First-principles data

a learned potential, Reuss's bound at 300 K, on a structure that the potential relaxed and DFT didn't run on Be3SiO5 [P21, no. 4] finished: Reuss-averaged bulk modulus B_R at 300 K (ML potential) = 153.6 GPa
r²SCAN run on CdSnP2 [Pna21, no. 33] finished: calculated energy gap = 0.90 eV; vs measured: CdSnP2 (I-42d): band gap 1.14 eV
r²SCAN+rVV10 run on AgSbTe3 [R-3m, no. 166] finished: calculated energy gap = 0.00 eV
DD-r²SCANH with spin-orbit coupling run on LiAg2SbS4 [I-42m] finished: calculated energy gap = 1.85 eV
r²SCAN run on BeTa2O6 [P42/mnm, no. 136] finished: formation enthalpy = -2.88 eV per atom
r²SCAN run on Al2GeTe [I-42d, no. 122], temperature: 300 finished: largest principal value of the r2SCAN BTE lattice thermal conductivity tensor at 300 K = 22.83 W/m-K, r2SCAN-BTE orientationally averaged lattice thermal conductivity at 300 K in the isotopically pure limit = 23.59 W/m-K, r2SCAN BTE 4ph share of heat-carrying phonon scattering at T = 300 K = 9.0 %, phonon mean free path at 50% cumulative lattice thermal conductivity at 300 K (BTE, r2SCAN) = 379.2 nm, lattice thermal conductivity along the a axis at 300 K from the Boltzmann transport equation with r2SCAN = 22.83 W/m-K, phonon thermal conductivity along b at 300 K from r²SCAN Boltzmann transport calculations = 22.83 W/m-K
phonons alone in PBEsol, at 300 K run on Rh4Zn3Al [Im-3m, no. 229] finished: electron mean free path at 300 K = 21.0 nm
r²SCAN+U run on MgNi2O4 [P2/m, no. 10] finished: formation enthalpy = -1.58 eV per atom
r²SCAN run on SrPbLa2Ni2Ru2O12 [P1] finished: average volume per atom = 12.2 Å³/atom
r²SCAN run on CeS [Fm-3m, no. 225] finished: density ρ = 5.84 g cm⁻³, formation energy with respect to competing phases = -193 meV per atom, energy of cohesion = 5.81 eV per atom, N(E_F) = 0.85 per eV per atom; vs measured: density 5.94 g/cm³ (X-ray), cohesive energy 288.83 kcal/mol
r²SCANh run on NdTiTaO6 [C2] finished: ion-clamped dielectric constant = 4.38, frequency of the lowest Γ-point optical mode = 78 1/cm, highest Γ-point phonon frequency including LO–TO splitting = 822 1/cm
r²SCAN run on Li5Ag2CuMg4Ge4Te16 [P2, no. 3] finished: magnetic moment per atom = 0.00 μB per atom
r²SCAN+rVV10 run on (100)-oriented TlBi3Te2I6 surface [Pc, no. 7] finished: surface formation energy = 0.10 J/m2
r²SCAN run on CaAs2O6 [P63/mcm, no. 193] finished: electronic contribution to the dielectric constant from r2SCAN = 3.33
r²SCAN run on LiGaP2S6 [R3, no. 146] finished: bulk modulus B = 22 GPa
r²SCAN run on MgCo6Ge6 [P-62m] finished: average volume per atom = 12.8 Å³/atom; vs measured: MgCo6Ge6 (P6/mmm): volume 13.27 Å³/atom (diffraction)